Simulation summary

NiCoO$_{3}$ in R-3m; r²SCAN; magnetic moment 0.00 μB/atom
Ba$_{2}$MgCd$_{3}$Bi$_{4}$ in P4/nmm; r2SCAN+rVV10; magnetic moment 0.00 μB/atom
MgFeInTe$_{4}$ in P3m1; r²SCAN; magnetic moment 0.00 μB/atom
MnCoGa$_{2}$ in P4$_{2}$/mnm; r²SCAN; magnetic moment 1.18 μB/atom [observed: MnCoGa2 (Fm-3m): saturation moment per atom = 0.335 μB (5 K, magnetometry)]
HgNiO2 in P63/mmc; r2SCAN+rVV10; magnetic moment 0.00 μB/atom
BaMnFeAs$_{2}$ in I-4m2; r²SCAN; magnetic moment 0.20 μB/atom
tungsten trifluoride in Pm-3m; HSE06+D3; magnetic moment 0.00 μB/atom
K$_{2}$Au$_{4}$S$_{3}$ in P-42$_{1}$m; r²SCAN; magnetic moment 0.00 μB/atom